rock-salt NbC, +2% biaxial strain in the (001) plane / MACE-MPA-0 (machine-learned potential) / volume per atom 11.8 Å³ per atom; vs lab value: unstrained NbC (Fm-3m): volume = 11.16 Å³/atom (diffraction)
WSTe (F-43m) / PBEsol / volume per atom 21.8 Å³ per atom
L12 Zr3Al, at 6 GPa / LDA / volume per atom 18.8 Å³ per atom; vs lab value: Zr3Al (Pm-3m) at ambient pressure: volume = 21.18 Å³/atom (diffraction)
B3 ZnO, +4.5% biaxial strain in the (111) plane / PET-OMAD-S (machine-learned potential) / volume per atom 12.4 Å³ per atom; vs lab value: unstrained ZnO (P63mc): volume = 11.90 Å³/atom (293 K, diffraction)
cuprite (Cu2O) / PET-OMAD-S (machine-learned potential) / volume per atom 12.6 Å³ per atom; vs lab value: volume = 12.97 Å³/atom (diffraction)
hexagonal VB2 / r²SCAN / volume per atom 7.8 Å³ per atom; vs lab value: volume = 7.93 Å³/atom (295 K, diffraction)
cubic CdSe (F-43m), -0.8% uniaxial strain along [001] / rSCAN / volume per atom 28.7 Å³ per atom; vs lab value: unstrained CdSe (P63mc): volume = 28.05 Å³/atom (diffraction)
rock-salt SrSe (Fm-3m), -0.75% uniaxial strain along [001] / PET-OMAD-S (machine-learned potential) / volume per atom 29.6 Å³ per atom; vs lab value: unstrained SrSe (Fm-3m): volume = 30.23 Å³/atom (diffraction)
rock-salt ScBi / PET-OMAD-S (machine-learned potential) / volume per atom 26.1 Å³ per atom
zinc-blende InP (F-43m) / GFN1-xTB (tight binding) / volume per atom 26.7 Å³ per atom; vs lab value: volume = 25.27 Å³/atom (diffraction)
CdInAlO4 (R3m) / PBEsol / volume per atom 12.2 Å³ per atom
rock-salt AgCl, at 4 GPa / PBEsol / volume per atom 19.0 Å³ per atom; vs lab value: AgCl (Fm-3m) at ambient pressure: volume = 21.33 Å³/atom (diffraction)
HfTiN2 (R3m) / LDA / volume per atom 12.8 Å³ per atom
vacancy-ordered double perovskite Rb2SnCl6, at 1 GPa / PET-OMat-S (machine-learned potential) / volume per atom 29.3 Å³ per atom; vs lab value: Rb2SnCl6 (Fm-3m) at ambient pressure: volume = 28.94 Å³/atom (diffraction)
zinc-blende BP / PBEsol / volume per atom 11.5 Å³ per atom; vs lab value: volume = 11.77 Å³/atom (diffraction)
cubic BaSnO3, at 10 GPa / PBE+D3(BJ)+SOC / volume per atom 13.7 Å³ per atom; vs lab value: BaSnO3 (Pm-3m) at ambient pressure: volume = 13.87 Å³/atom (diffraction)
AlB2-type TiB2 (P6/mmm), -1.5% biaxial strain in the (0001) plane / PET-MAD-S 1.6 (machine-learned potential) / volume per atom 8.3 Å³ per atom; vs lab value: unstrained TiB2 (P6/mmm): volume = 8.59 Å³/atom (diffraction)
Hf2WCN2 (P3m1) / r²SCAN / volume per atom 11.4 Å³ per atom
Ag2AlGaTe4 (I-4) / PET-OMAD-S (machine-learned potential) / volume per atom 30.0 Å³ per atom
Sr (Fm-3m) / WC / volume per atom 47.4 Å³ per atom; vs lab value: volume = 56.32 Å³/atom (diffraction)
Mo (Im-3m) / r²SCAN / volume per atom 15.6 Å³ per atom; vs lab value: volume = 15.59 Å³/atom (diffraction)
Li2CN2 (I4/mmm), +2% uniaxial strain along [001] / PBE / volume per atom 12.2 Å³ per atom; vs lab value: unstrained Li2CN2 (I4/mmm): volume = 11.78 Å³/atom (diffraction)
zinc-blende GaAs (F-43m), -3% biaxial strain in the (001) plane / GFN1-xTB (tight binding) / volume per atom 23.3 Å³ per atom; vs lab value: unstrained GaAs (F-43m): volume = 22.59 Å³/atom (diffraction)
2H-SnS2 / PET-OMat-S+D3(BJ) (machine-learned potential) / volume per atom 22.6 Å³ per atom
Ga2InN3 (I-4m2) / PBEsol / volume per atom 12.7 Å³ per atom
nickeline (NiAs) (P63/mmc), +1% biaxial strain in the (11-20) plane / LDA / volume per atom 13.6 Å³ per atom; vs lab value: unstrained NiAs (P63/mmc): volume = 14.07 Å³/atom (diffraction)
LiAsO3 (R-3c) / RPBE / volume per atom 13.1 Å³ per atom; vs lab value: LiAsO3 (R-3): volume = 9.48 Å³/atom (diffraction)
CsCl-type InRh (Pm-3m) / r²SCAN / volume per atom 16.4 Å³ per atom; vs lab value: volume = 16.32 Å³/atom (diffraction)
CaRu2Ge2 (I4/mmm) / PBEsol / volume per atom 17.7 Å³ per atom
Zn2STe (P3m1) / MACE-MPA-0+D3(BJ) (machine-learned potential) / volume per atom 23.7 Å³ per atom
HfTiC (R3m) / PET-OMAD-S (machine-learned potential) / volume per atom 14.5 Å³ per atom
Cs2RbI3 (P-3m1) / r²SCAN+D3(BJ) / volume per atom 45.9 Å³ per atom